Computed values

Q: What does PBE give for In<sub>4</sub>Ga<sub>3</sub>P<sub>7</sub> (#160)?
A: The crystal density is 4.369 g/cm^3, the mean nearest-neighbour distance is 2.459 Å, the a-axis lattice constant is 4.077 Å, the c is 70.14 Å and the average distance from the P site to its 4 nearest neighbors is 2.501 Å.

Q: What does PBE give for YAl<sub>3</sub>N<sub>4</sub> (#221)?
A: The volume is 10.5 Å³ per atom.

Task: estimate the PBE result for PbTaCSn (P3m1) (remark: doubtful).
Answer: c 8.888 Å

Task: estimate the B3LYP result for TlInS<sub>2</sub>-III (#194) ((11-20) in-plane biaxial strain of +2%).
Answer: computed E<sub>g</sub> (direct) 2.413 eV
In experiments on unstrained TlInS2 (layered, C2/c), the smallest direct gap is 2.58 eV (10 K, absorption and reflection spectroscopy).